ZnS (space group P6₃mc) by DFT-r2SCAN => cell length a 3.810 Å, cell length c 49.77 Å, calculated density 4.138 g/cc, mean nearest-neighbour (NN) spacing 2.333 Å, shortest Zn–neighbor distance in the first coordination shell 2.332 Å, distance from zinc to the furthest atom in its first coordination sphere 2.338 Å [experimental value: a = 3.82, c = 50.08 Å (16-layer polytype, diffraction); ZnS (phase not stated): density = 4.08 g/cm³]
LaCu₄Ni (space group Cmmm), -1% biaxial strain in the (001) plane by DFT-PBEsol => cell length a 5.020 Å, unit cell dimension b 8.726 Å, cell length c 4.028 Å, calculated density 8.504 g/cc, mean nearest-neighbour (NN) spacing 2.546 Å, shortest Cu–neighbor distance in the first coordination shell 2.469 Å